Simulation summary

Sc2S3 (space group Fddd) by r²SCAN → ω_max 400 cm-1, highest longitudinal-optic mode frequency at the Brillouin zone centre 400 cm-1, DOS-weighted average phonon frequency ω_av 229 cm-1, Debye temp. (from avg. phonon frequency) 440 K, largest frequency gap in the phonon band structure 0 cm-1, zero-point energy (ZPE) 42.7 meV atom⁻¹
InP3 (space group R-3m), electrons by r²SCAN with spin–orbit coupling (remark: The undoped crystal's own electrons and holes change the coefficient by 10 μV/K or more up to 10²⁰ per cm³ at 300 K, up to 10²⁰ at 600 K and up to 10²⁰ at 900 K, and the second set's often at heavier doping and lower temperature too. Those values, of which some even have their sign reversed, hang on the overlap, and on giving electrons and holes the same relaxation time. r2SCAN can close a real gap. HSE06 gives these bands no gap) → thermopower at 900 K for a doping level of 1e+18 cm⁻³ 27 μV/K, thermopower at 900 K for a doping level of 1e+19 cm⁻³ 26 μV/K, thermopower at 900 K for a doping level of 1e+20 cm⁻³ 21 μV/K, thermopower at 900 K for a doping level of 1e+21 cm⁻³ -29 μV/K
double perovskite OsYSr2O6, at 600 kelvin by r²SCAN → 50% thermal conductivity accumulation frequency 60 cm-1, 90% thermal conductivity accumulation frequency 168 cm-1
Hg3Tl2S4 (space group C2/c) by r²SCAN+rVV10 → ω_max 352 cm-1, DOS-weighted average phonon frequency ω_av 128 cm-1, Debye temp. (from avg. phonon frequency) 246 K, largest frequency gap in the phonon band structure 47 cm-1, zero-point energy (ZPE) 23.8 meV atom⁻¹, isochoric specific heat capacity (298 K) 0.188 kJ/(kg K)
CdHg2Te2S (space group Cmc21) by HSE06 with spin–orbit coupling → undoped Seebeck coefficient α at 300 K (scattering rate ∝ DOS) -767 μV/K, undoped Seebeck coefficient α at 600 K (scattering rate ∝ DOS) -363 μV/K, undoped Seebeck coefficient α at 900 K (scattering rate ∝ DOS) -232 μV/K
GaYBa2Te5 (space group Cmc21), hole transport by HSE06 with spin–orbit coupling → thermopower at 900 K for a doping level of 1e+18 cm⁻³ 415 μV/K, thermopower at 900 K for a doping level of 1e+19 cm⁻³ 403 μV/K, thermopower at 900 K for a doping level of 1e+20 cm⁻³ 218 μV/K, thermopower at 900 K for a doping level of 1e+21 cm⁻³ 67 μV/K
CrTlTe2 (space group P-3m1) by GGA-PBEsol → electronic mean free path λ at T = 300 K weighted by contribution to the current 4.5 nm, absolute value of the transport spin polarization 0.0 %
Sc2SiO4(CO3) (space group P-1) by r²SCAN → ε_∞ 3.74, ionic dielectric constant 9.18, real part of the refractive index 1.93, birefringence δ 0.102, reflectance R (hν < E_g) 0.101, α_e 12.7 Å³ per formula unit
InPdAgO4 (space group Imma) by r²SCAN → rms vibrational amplitude of In in the a direction at 298 K 0.087 Å, root-mean-square displacement of indium atoms along b at 298 K 0.077 Å, 298 K rms displacement ⟨u_c²⟩^(1/2) of indium atoms 0.080 Å, rms vibrational amplitude of O in the a direction at 298 K 0.082 Å, root-mean-square displacement of oxygen atoms along b at 298 K 0.085 Å, 298 K rms displacement ⟨u_c²⟩^(1/2) of oxygen atoms 0.083 Å
PbSb2Te4 (space group R-3m) by HSE06 with spin–orbit coupling → carrier concentration n = p in the undoped material at 300 K 6.9e+16 per cm³, carrier concentration n = p in the undoped material at 600 K 1.4e+18 per cm³, carrier concentration n = p in the undoped material at 900 K 7e+18 per cm³
CrB-type calcium monosilicide by r²SCAN → electron-phonon resistivity at 300 K 37.0 micro-ohm cm; vs lab value: resistivity = 61.8 μΩ cm (CrB type, 300 K, four-point van der Pauw)
WYN3 (space group Cmcm) by r²SCAN → rms vibrational amplitude of Y in the a direction at 298 K 0.058 Å, root-mean-square displacement of yttrium atoms along b at 298 K 0.076 Å, 298 K rms displacement ⟨u_c²⟩^(1/2) of yttrium atoms 0.069 Å, rms vibrational amplitude of W in the a direction at 298 K 0.051 Å, root-mean-square displacement of tungsten atoms along b at 298 K 0.068 Å, 298 K rms displacement ⟨u_c²⟩^(1/2) of tungsten atoms 0.055 Å
BaZnPF (space group P4/nmm) by r²SCAN with spin–orbit coupling (remark: The undoped crystal's own electrons and holes change the coefficient by 10 μV/K or more up to 10¹⁸ per cm³ at 600 K and up to 10¹⁹ at 900 K, and the second set's often at heavier doping and lower temperature too. Those values hang on the gap, and on giving electrons and holes the same relaxation time. r2SCAN usually makes a gap too narrow. HSE06 gives these bands a gap of 1.19 eV) → intrinsic a-axis thermopower at 600 K -256 μV/K, intrinsic a-axis thermopower at 900 K -163 μV/K, intrinsic Seebeck coefficient along the c axis at 600 K -626 μV/K, intrinsic Seebeck coefficient along the c axis at 900 K -411 μV/K
OsRuSrO6 (space group P312), at 300 kelvin by r²SCAN → median speed of heat-carrying phonons along the highest-κ direction 1.8 km s⁻¹, median phonon scattering time for heat-carrying modes in the direction of best heat conduction 10 ps
Y3O3S (space group R-3) by r²SCAN with spin–orbit coupling (remark: The undoped crystal's own electrons and holes change the coefficient by 10 μV/K or more up to 10¹⁸ per cm³ at 600 K and up to 10¹⁹ at 900 K, and the second set's often at heavier doping and lower temperature too. Those values, of which some even have their sign reversed, hang on the gap, and on giving electrons and holes the same relaxation time. r2SCAN usually makes a gap too narrow. HSE06 gives these bands a gap of 1.39 eV) → carrier concentration n = p in the undoped material at 600 K 3.7e+16 per cm³, carrier concentration n = p in the undoped material at 900 K 1.4e+18 per cm³
La4O4S3 (space group Amm2) by r²SCAN → elastic constant C11 142 GPa, elastic constant C12 51.4 GPa, elastic constant C13 53.0 GPa, elastic constant C22 180 GPa, elastic constant C23 61.4 GPa, elastic constant C33 125 GPa
VNb2Se4 (space group C2/m) by r²SCAN → magnetic moment per atom 0.00 μB per atom
ordered CaHf0.5Zr0.5O3 (space group P21/c), at 300 kelvin by r²SCAN → lattice thermal conductivity κ_L in the a direction 4.4 W/(m·K), lattice contribution to the b-axis thermal conductivity 3.9 W/(m·K), c-axis lattice thermal conductivity 4.8 W/(m·K)
LiSiBO4 (space group I-4), at 600 kelvin by r²SCAN → lattice heat conductivity 12 W/(m·K), isotopically pure κ_ph 12 W/(m·K), κ_L at 100 nm grain size 9.2 W/(m·K), phononic thermal diffusivity 3.3 mm²/s, constant-volume heat capacity 3.65 MJ/(m³ K), heat-capacity-weighted relative anharmonic linewidth (% of phonon frequency) 2.1
BaIn2Te4 (space group P4/nbm), at 600 K by r²SCAN+rVV10 → lattice thermal conductivity κ_L in the a direction 0.66 W/(m·K), lattice contribution to the b-axis thermal conductivity 0.66 W/(m·K), c-axis lattice thermal conductivity 1.1 W/(m·K)
monoclinic GaAlO3 (space group C2/m), at 600 K by r²SCAN → median mean free path of heat carriers 26 nm, κ-weighted median phonon speed 4.1 km s⁻¹, median heat-carrier lifetime 5.7 ps
iron(II) sulfide (space group Cmme), at 300 kelvin by r²SCAN+rVV10 → 50% thermal conductivity accumulation frequency 61 cm-1, 90% thermal conductivity accumulation frequency 132 cm-1
β-cerium disulfide, at 300 kelvin by r²SCAN → third- to second-order force ratio F_3/F_2 in percent at classical thermal displacements 17, 4ph percentage of the scattering rate of heat-carrying modes 4, wave-like tunneling share of κ_L in percent 7
Ru3HfBa4O12 (space group R-3m) by r²SCAN and PBEsol+U → strongest infrared line wavenumber 510 cm-1, intensity of the strongest IR band 15367 km/mol, sum of infrared (IR) band intensities 44981 km/mol